Simulation summary

Y4AsSbBi2 (P2/m) | HSE06 hybrid DFT | computed band gap: 0.00 eV
LiSr₂AgO₄ (#123) | HSE06 hybrid DFT | volume: 13.8 Å³/atom
In₂Ga₃P₃Bi₂ (#160), on the lattice of In2Ga3As3Bi2 | HSE06 hybrid DFT | density of states within about 0.2 eV of the Fermi level: 0.099 states/eV per atom
RbPtO6I (P312), -1.6% biaxial strain in the (11-20) plane | r2SCAN meta-GGA | energy relative to the unstrained cell: 2.564 meV/atom | mean in-plane stress, positive in tension: -1.562 GPa
HgAs₂ (#164) | DFT (PBEsol) | volume: 22.3 Å³/atom
Hg₃SnS₂Te₂ (#156), at 6 GPa | r2SCAN+SOC | density of states within about 0.2 eV of the Fermi level: 0.156 states/eV per atom
Y₂TaNbO₈ (#3) | DFT (PBEsol) | mean electronic relative permittivity: 4.838 | long-wavelength refractive index (mean over directions): 2.200
Y2Ge2O7 (P21/m) | DD-RSH-CAM | computed band gap: 7.53 eV
BeCdO₂ (#122) | HSE06 hybrid DFT | computed smallest direct gap: 3.003 eV
Hg₅Se₂Te₃ (#160) | PET-MAD-S 1.6 (machine-learned potential) | shear modulus (Hill average): 10.22 GPa | Young's modulus (Hill average): 28.30 GPa | elastic constant C11: 60.63 GPa | elastic constant C12: 32.21 GPa | elastic constant C13: 28.18 GPa | elastic constant C33: 67.57 GPa
BaFeSO (#11) | r2SCAN+rVV10 | hole mass (harmonic mean over directions): 5.712 m_e | largest spin moment on one atom: 3.174 μB
TiFeCoSi (#216), +0.75% biaxial strain in the (001) plane | DFT-LDA (remark: doubtful: the smearing may have much effect on the result) | net moment: 0.23 μB/atom; vs measured: unstrained TiFeCoSi (F-43m): saturation moment per atom 0.3108 μB (magnetometry)
Rb3OI (Pm-3m) | LC-ωPBE | computed band gap: 6.88 eV
Sc6TaSbO2 (Fm-3m) | r2SCAN meta-GGA | energy of formation: -1.43 eV/atom
SnCGeSi₅ (#25) | PET-OMat-S (machine-learned potential) | longitudinal speed of sound in a polycrystal: 6.289 km/s | transverse speed of sound in a polycrystal: 3.633 km/s | elastic Debye temperature: 446.9 K
Ba4SiGeTe4Se4 (Pm) | r2SCAN meta-GGA (remark: without LO-TO splitting) | top optical phonon: 407 cm-1
CdAg (#129), on the lattice of AuAg | DFT (PBEsol) | resistivity times mean free path, ρλ (in the basal plane): 8.330 10⁻¹⁶ Ω m² | resistivity times mean free path, ρλ (along c): 9.304 10⁻¹⁶ Ω m²
YTiCu₂ (#123) | DFT (PBEsol) | energy of formation: -0.09 eV/atom
TiCo₄Cu₃ (#139), on the lattice of TiCo4Al3 | SOGGA | net moment: 0.38 μB/atom
YNiBi (#194) | PBEsol+DMFT | largest lasting moment of a d shell in the paramagnet: 0.030 μB | largest instantaneous moment of a d shell: 0.928 μB | mass enhancement of the quasiparticles: 1.084
BaSrMg₄Au₂Ag₂ (#38) | r2SCAN meta-GGA | mean distance from Sr to its 16 nearest neighbours: 3.660 Å
SrMg₂TeO₆ (#148), at 10 GPa | GW (G0W0 from HSE06) | computed band gap: 6.92 eV
ZrNb2Mo (P4/mmm) | LDA (VWN) | density of states within about 0.2 eV of the Fermi level: 1.212 states/eV per atom | mean Fermi velocity: 4.196 10⁵ m/s
Ag₂Zn₂TeO₆ (#12) | DFT (PBEsol) | mean electron mass: 0.48 m_e
Sr2Sc3InO8 (Cm), +1.5% biaxial strain in the (100) plane | DFT (PBEsol) | volume: 12.8 Å³/atom
ilmenite-type LiNbO₃ (#148) | HSE06+BSE | binding energy of the lowest direct exciton: 1.011 eV | energy of the lowest bright exciton: 4.619 eV | refractive index at 589 nm with excitons: 2.197; vs measured: LiNbO3 (R3c): refractive index 2.286 (single crystal, n0)
PtCoO₂ (#166), at 10 GPa | LAK | density of states within about 0.2 eV of the Fermi level: 0.112 states/eV per atom
InGa₂AlSb₄ (#82) | r2SCAN meta-GGA | lattice constant a: 6.253 Å | lattice constant c: 12.47 Å | density: 5.233 g/cm³ | mean distance to the nearest neighbour: 2.680 Å
K2OsO2Br3Cl (Fmm2) | MACE-MPA-0+D3(BJ) (machine-learned potential) (remark: doubtful: the cell and its end members may not have kept one structure) | energy of mixing from K2OsO2Cl4 and K2OsO2Br4 in the I4/mmm structure: 0.347 meV/atom
Y2LuAlO6 (R-3), -1% biaxial strain in the (10-10) plane | r2SCAN meta-GGA | energy relative to the unstrained cell: 2.190 meV/atom | mean in-plane stress, positive in tension: -2.938 GPa
HgInNO (Pmc21) | r2SCAN meta-GGA | lowest optical phonon at the zone centre (negative if imaginary): 38.12 cm⁻¹
MgCd₅S₄Se₂ (#8) | DFT (PBEsol) | bulk modulus: 57 GPa